Computed values

## InS (C2/m), -1% biaxial strain in the (001) plane
PBE+D3(BJ) results
atomic volume: 23.1 Å3/atom
observed: unstrained InS (Pnnm): volume = 23.29 Å³/atom (diffraction)